Simulation summary

cubic Pb4TeSe3 in Pm-3m, no. 221, ε_[111] = -2.4%, uniaxial
functional: GFN1-xTB (tight binding)
softest optical mode frequency at q = 0 (negative if unstable): -67.67 cm^-1

monoclinic Sc6AlN7 in C2/m, no. 12
functional: SevenNet-l3i5 (machine-learned potential)
formation enthalpy: -1.8 eV/atom

cubic TaWCo4 in F-43m, no. 216, ferromagnetic (001) planes stacked antiferromagnetically
functional: PW91
magnetization M: 0.0 μ_B/atom

BiRuO3 in R3c, -1.6% biaxial strain in the (0001) plane
functional: MACE-MPA-0 (machine-learned potential)
volume: 13 A^3/atom

LaNi2Ge2 in I4/mmm, on the lattice of LaNi2P2
functional: DFT-PBE
c-axis resistivity–mean free path product: 8.758 10⁻¹⁶ Ω m²

trigonal TiTaAl2 in P3m1, no. 156, biaxially strained by -2.4% in the (0001) plane
functional: DFT-PBE
remark: doubtful: the average over energy may be far from the value at the Fermi level itself, and can even change the other way
mean density of states in a window of roughly ±0.4 eV centred on E_F: 0.843 states/eV per atom

hexagonal Al2SeS in P-6m2, no. 187
functional: PET-OMat-S+D3(BJ) (machine-learned potential)
volume: 23 A^3/atom

rhombohedral Fe2O3 in R-3c, no. 167
functional: PET-OMat-S (machine-learned potential)
volume: 11 A^3/atom
experiment: volume = 10.06 Å³/atom (diffraction)

Pu2C3-type La2C3, ε_[111] = -0.5%, uniaxial
functional: DFT-PBE
remark: doubtful: the cells may differ in a second way, such as a distortion that only some of them made, so their differences needn't come from the stated change
a: 8.828 Å
density ρ: 6.061 g/cm3
average distance from each atom to its closest neighbor: 1.874 Å
mean lateral strain ε_lat: 0.423 %
experiment: unstrained La2C3 (I-43d): a = 8.803 Å (powder, prepared from LaC1.52 feed, XRD Rietveld refinement), density = 6.08 g/cm³

tetragonal CsRbCa2I6 in P4/mmm, no. 123
functional: DFT-PBEsol
remark: doubtful
hole eff. mass (directional harmonic avg.): 1.019 m0

trigonal PtSe2 in P-3m1, no. 164, fixed SnSe2 cell
functional: HSE03
calculated bandgap energy: 0.7 eV
experiment: PtSe2 (1T, P-3m1): band gap = 0.62 eV (film, bilayer, scanning tunneling spectroscopy)

TiMoAl6 in P4/mmm, -1% uniaxial strain along [001]
functional: DFT (LDA)
volume: 14 A^3/atom

tetragonal GeCuPF in P4/mmm, no. 123
functional: DFT-PBEsol
volume: 14 A^3/atom

trigonal Sn4S7Se in P3m1, no. 156, ε_[0001] = +3%, uniaxial
functional: DFT-PBEsol
calculated direct gap E_g,dir: 1.025 eV

rock-salt HfN in Fm-3m, at 1.5 GPa
functional: MACE-MPA-0 (machine-learned potential)
remark: without LO-TO splitting
highest Γ-point phonon frequency: 401 cm^-1

SiPbN2F2 in Cmmm, at 2.5 GPa
functional: AM05
remark: doubtful
mean density of states in a window of roughly ±0.2 eV centred on E_F: 0.365 states/eV per atom

hexagonal Ga2H3P3O9 in P63/m, no. 176
functional: DFT-PBE
remark: doubtful
hole eff. mass (directional harmonic avg.): 6.165 m0

ScSbSeTe2, nanosheet
functional: PW91
calculated bandgap energy: 1.2 eV

cubic VMn2Al in Pm-3m, no. 221
functional: MACE-MPA-0 (machine-learned potential)
VRH shear modulus G: 98.06 GPa
Hill-averaged Young's modulus: 245.6 GPa
highest zone-center phonon frequency of the computed cell: 315.5 cm^-1
energy relative to the ordered Fm-3m structure: 24.51 meV per atom
ν_H: 0.252
longitudinal wave velocity of the polycrystalline aggregate: 6.841 km s⁻¹

rhombohedral Ti2S3Te in R-3m, no. 166
functional: SevenNet-l3i5 (machine-learned potential)
bulk modulus K: 45 GPa

α-cristobalite-like CO2 in P41212, no. 92
functional: PET-OMat-S+D3(BJ) (machine-learned potential)
C44: 196.9 GPa
ν_H: 0.095
longitudinal wave velocity of the polycrystalline aggregate: 10.14 km s⁻¹
shear sound speed (polycrystalline): 6.783 km s⁻¹
Debye characteristic temperature from elastic data: 1119 K
experiment: CO2 (Pa-3): Poisson's ratio = 0.26 (80 K), longitudinal speed of sound = 2.9 km/s (80 K, sound velocity measurement by Yamashita and Kato), transverse speed of sound = 1.65 km/s (80 K, sound velocity measurement by Yamashita and Kato); CO2 (solid, Pa-3): Debye temperature = 140 K (calorimetric, from low-temperature heat capacity)

orthorhombic Cs2Ni6O7 in Pnnm, no. 58
functional: PBE+U
magnetization M: 0.0 μ_B/atom

brannerite-type ThTi2O6, ε_[001] = +2%, uniaxial
functional: SevenNet-l3i5 (machine-learned potential)
E_strained − E_unstrained: 3.303 meV per atom
σ (uniaxial, tension positive): 3.949 GPa

cubic SrRuO3 in Pm-3m, at 5 GPa
functional: MACE-MPA-0 (machine-learned potential)
volume: 12 A^3/atom
experiment: SrRuO3 (Pnma) at ambient pressure: volume = 12.08 Å³/atom (diffraction)